Within r2SCAN+U, delafossite cuprous ferrite is found to have an OH adsorption free energy of 0.94 eV, an OER overpotential of 0.89 V and a ΔG_O* − ΔG_OH* of 2.12 eV.
Within r2SCAN+rVV10, S4 Ta2 Tl1 in Imm2 is found to have a bulk modulus B0 of 62 GPa.
Within HSE06, KLaTe2 in R-3m is found to have a calculated direct band gap of 2.85 eV and a calculated energy gap including spin-orbit interaction of 1.96 eV.
Experimentally, ZnS (P63mc) has a volume of 19.81 Å³/atom (diffraction). wurtzite zinc sulfide was studied in HSE06, where its V/N equals 20.0 Å³ per atom.
Ni on B's site in BN in F-43m was studied in the study of a defect (r2SCAN, along one configuration coordinate), where its full width at half maximum of the defect emission at 300 K equals 0.56 eV and its defect Huang-Rhys factor S equals 4.0.
C16 Si1 V40 in P1 (non-spin-polarized) was studied in r2SCAN, where its formation energy from the elements equals -0.43 eV/atom.
ScAl7V24O72 in P-1 was studied in HSE06, where its calculated electronic band gap equals 3.92 eV.
Ge2 Ni11 Se4 in P4mm was studied in r2SCAN+rVV10, where its crystal density equals 7.96 g/cc, its energy above the convex hull of competing phases equals 24 meV per atom, its E_coh per atom equals 4.58 eV/atom and its DOS(EF) equals 0.45 per eV per atom.
Within r2SCAN, Rh1 Ru1 in P3̄m1 is found to have a formation energy from the elements of -0.01 eV/atom.
Within r2SCAN, Ga1 Ge1 Li1 in P6₃mc is found to have a formation energy from the elements of -0.32 eV/atom.
Within r2SCAN, Pd1 Sc2 in Fd3̄m is found to have a formation energy from the elements of -0.66 eV/atom.
I2 La2 P1 in P3̄m1 was studied in r2SCAN+D4, where its crystal density equals 5.21 g/cc, its energy above the convex hull of competing phases equals -56 meV per atom and its DOS(EF) equals 0.36 per eV per atom.
Sr4Al6O12Se in I-43m was studied in HSE06, where its formation energy from the elements equals -3.10 eV/atom.
Interstitial C in rock-salt InAs in Fm-3m was studied in r2SCAN, where its Eb of one added C atom equals -2.47 eV, its effective volume of one added carbon atom equals 20.2 Å^3 and its change in the cell's net magnetic moment due to a single carbon interstitial equals 0.00 μB.
Within the study of a defect in DD-RSH-CAM (with r2SCAN's lattice and size correction), copper in an interstitial position in germanium disulfide (GeS₂) in I4̄2d is found to have a donor ionisation energy EC − ED calculated with DD-RSH-CAM of 1.27 eV, a defect acceptor level above the VBM (DD-RSH-CAM) of 3.37 eV and a DD-RSH-CAM depth of the defect's deepest level from the nearer band edge of 1.27 eV.
Cd1 Mg2 Se4 Zn1 in I4̄2m was studied in r2SCAN, where its G equals 19 GPa and its Young's modulus equals 52 GPa.
Within r2SCAN, N2 Na1 Ta1 in P2/c is found to have a magnetic moment per atom of 0.00 Bohr magnetons per atom.
Experimentally, SnWO4 (Pnna) has a band gap of 1.7 eV (α, approximate). Within DD-r2SCANH with spin-orbit coupling, tin tungstate (SnWO₄) in Pnna is found to have a calculated electronic band gap of 2.08 eV.
UO₂(C₃H₁₂N₂)(SO₄)₂·H₂O in P2/c was studied in r2SCAN+rVV10, where its magnetic moment per atom equals 0.00 Bohr magnetons per atom.
A neutral vacancy on the oxygen sublattice in O10 Tl1 V4 in C2/m was studied in r2SCAN, where its vacancy-induced change in total magnetic moment equals 1.11 μB.
Fe1 Sb1 Ti1 (100) in F4̄3m was studied in r2SCAN, where its work function Φ equals 3.31 eV.
Within r2SCAN+rVV10, defect stannite HgIn₂Te₄ (001) is found to have an ionization potential (IP) of 5.07 eV.
Within the study of adsorption in HSE06+D4 (starting from r2SCAN+rVV10's structures), chalcopyrite lithium indium diselenide (110) in I4̄2d is found to have a ΔE_ads of C (HSE06-D4) of 5.65 eV.
Within r2SCANh, Bi8 O28 Sc1 Ta4 Y3 in P2/m is found to have a formation energy from the elements of -2.45 eV/atom.